First-principles data

MgSiNSb in #156, ε_[0001] = -2%, uniaxial / SevenNet-0+D3(BJ) (machine-learned potential) (remark: doubtful: it relaxed to a cell whose proportions differ from the given one's by over 8%) / mean atomic volume 18.6 A^3/atom
beta-gallium(II) sulfide in #194, -1.5% biaxial strain parallel to (0001) / PET-MAD-S 1.6+D3(BJ) (machine-learned potential) / mean atomic volume 20.9 A^3/atom [experiment: unstrained GaS (P63/mmc): volume = 21.57 Å³/atom (diffraction)]
Cd6SSe5 in P3m1 / PET-OMat-S+D3(BJ) (machine-learned potential) / mean atomic volume 28.1 A^3/atom
barium hexaboride (BaB$_{6}$) in #221 / PBE / mean atomic volume 11.2 A^3/atom [experiment: volume = 11.11 Å³/atom (diffraction)]
RuCoNiSi$_{6}$ in #156 / PBEsol / mean atomic volume 13.4 A^3/atom
FePd$_{2}$Pt in #69, alternating spin-up and spin-down (010) planes / PBE / mean atomic volume 14.7 A^3/atom
ordered Cd$_{0.5}$Zn$_{0.5}$Te in #115 / SevenNet-0 (machine-learned potential) / mean atomic volume 32.8 A^3/atom
HfSiCSn in #156 / rev-vdW-DF2 / mean atomic volume 18.8 A^3/atom